C16H26N2S2 (P-1): theory against experiment

Volume: calculated: r2SCAN+rVV10 8.8 Å³/atom | experiment: 9.67 Å³/atom (293 K, diffraction)